{"compound": "SrAu₂AgZn₂", "space_group": "P3̄m1, No. 164", "system": "(112̄0) face, 8.9 Å film", "method": "DFT (r2SCAN)", "work function [eV]": 3.75}
{"compound": "Sc₅BiTe₄", "space_group": "Immm, No. 71", "system": "(010) face, 11.7 Å film", "method": "EV93", "work function [eV]": 3.08}
{"compound": "tungsten(IV) oxide", "space_group": "Fm3̄m, No. 225", "system": "(110) face, 13.8 Å film", "method": "optB86b-vdW", "work function [eV]": 4.26, "experiment": "WO2 (P21/c): work function = 4.95 eV"}
{"compound": "Sc₅Sb₄S", "space_group": "I4/mmm, No. 139", "system": "(100) face, 8.1 Å film", "method": "HSE03", "work function [eV]": 3.88}
{"compound": "Nb2IrAl3", "system": "(10-10) film, about 9 Å thick (on the ordered crystal's own axes), with Ga for the outermost Al", "method": "DFT (r2SCAN)", "work function [eV]": 3.94}
{"compound": "HfTa₃C₂As₂", "space_group": "P3m1, No. 156", "system": "(112̄0) face, 6.6 Å film", "method": "DFT (r2SCAN)", "work function [eV]": 4.19}
{"compound": "Au₈AgIn₂", "space_group": "Immm, No. 71", "system": "(001) face, 17.7 Å film", "method": "DFT (r2SCAN)", "work function [eV]": 4.58}
{"compound": "YPd₂Sn", "space_group": "P6₃/mmc, No. 194", "system": "(101̄0) face, 7.8 Å film", "method": "HISS", "work function [eV]": 3.66}
{"compound": "HfAuIn", "space_group": "I4/mmm", "system": "(110) surface, 7.2 Å film", "method": "DFT (PBEsol)", "work function [eV]": 4.23}
{"compound": "Zr3CoSi2", "space_group": "Pnma", "system": "(100) surface, 10.5 Å film", "method": "HSEsol", "work function [eV]": 4.04}
{"compound": "IrAg₂Zn₈", "space_group": "Immm, No. 71", "system": "(001) face, 17.0 Å film", "method": "r²SCAN+D3(BJ)-ATM", "work function [eV]": 4.06}
{"compound": "HfTaC₂", "space_group": "P4/nmm, No. 129", "system": "(110) face, 6.8 Å film", "method": "SG4", "work function [eV]": 3.39}
{"compound": "YbHg₂", "space_group": "P6/mmm, No. 191", "system": "(112̄0) face, 9.7 Å film", "method": "DFT (r2SCAN)", "work function [eV]": 3.87}
{"compound": "Co2MoSi3", "space_group": "R3m", "system": "(11-20) surface, 3.8 Å film", "method": "DFT (r2SCAN)", "work function [eV]": 4.74}
{"compound": "CaMgAu₄In₂", "space_group": "R3̄m, No. 166", "system": "(112̄0) face, 7.1 Å film", "method": "DFT (PBEsol)", "work function [eV]": 4.05}
{"compound": "Sc₆C₂Bi₃", "space_group": "I4/mmm, No. 139", "system": "(101) face, 4.3 Å film", "method": "hybrid DFT (HSE06)", "work function [eV]": 2.80}
{"compound": "Au₄AgSn", "system": "slab cut parallel to the (010) plane, about 13 Å thick (on the ordered crystal's own axes), with Pd for the outermost Au", "method": "DFT (PBEsol)", "work function [eV]": 4.65}
{"compound": "rock-salt TaC", "space_group": "Fm-3m", "system": "(001) surface, 11.1 Å film", "method": "DFT (PBEsol)", "work function [eV]": 3.72, "experiment": "work function = 4.3 eV ((001) face, experiment quoted from Aizawa)"}
{"compound": "AuIn₈", "space_group": "I4/mmm, No. 139", "system": "(100) face, 14.7 Å film", "method": "DFT (PBEsol)", "work function [eV]": 3.99}
{"compound": "Hf2Co6B", "system": "(111) film, about 9 Å thick (on the ordered crystal's own axes), with Ir for the outermost Co", "method": "DFT (r2SCAN)", "remark": "doubtful", "work function [eV]": 5.20}
{"compound": "AgIn₅", "system": "slab cut parallel to the (010) plane, about 13 Å thick, with Pb for the outermost In", "method": "optB88-vdW", "work function [eV]": 3.75}
{"compound": "L12-ordered CoPt₃", "system": "(111) face, 11.1 Å film", "method": "optB88-vdW", "work function [eV]": 5.44}
{"compound": "TaRh2Al", "space_group": "P4/mmm", "system": "(110) surface, 6.1 Å film", "method": "DFT (PBEsol)", "work function [eV]": 4.71}
{"compound": "MoSn₂O₆", "space_group": "P4₂/mnm, No. 136", "system": "(001) face, 14.6 Å film", "method": "DFT (PBEsol)", "work function [eV]": 4.16}
{"compound": "SrAg₂AlSe₄", "space_group": "I222, No. 23", "system": "(001) face, 3.9 Å film", "method": "DFT (r2SCAN)", "work function [eV]": 5.61}
{"compound": "VFe₂Pt₂", "system": "slab cut parallel to the (001) plane, about 8 Å thick ({110} on the underlying tetragonal axes)", "method": "vdW-DF-C09", "remark": "doubtful", "work function [eV]": 4.62}
{"compound": "BiAs₃", "space_group": "R3̄m, No. 166", "system": "(0001) face, 7.3 Å film", "method": "DFT (PBEsol)", "remark": "doubtful", "work function [eV]": 4.46}
{"compound": "NpSi", "space_group": "Cmcm, No. 63", "system": "(001) face, 13.6 Å film", "method": "hybrid DFT (HSE06)", "work function [eV]": 3.95}
{"compound": "ScPt4Al3", "space_group": "R-3m", "system": "(11-20) surface, 6.4 Å film", "method": "DFT (r2SCAN)", "work function [eV]": 4.51}
{"compound": "MoPd₂", "space_group": "Cmcm, No. 63", "system": "(100) face, 8.2 Å film", "method": "DFT (PBEsol)", "work function [eV]": 5.13}
{"compound": "MgTaRh₂", "space_group": "P4/mmm, No. 123", "system": "(110) face, 6.4 Å film", "method": "HSEsol+SOC", "work function [eV]": 4.55}
{"compound": "YNb₂B₆", "space_group": "P6/mmm, No. 191", "system": "(101̄0) face, 18.8 Å film", "method": "r²SCAN+SOC", "work function [eV]": 5.04}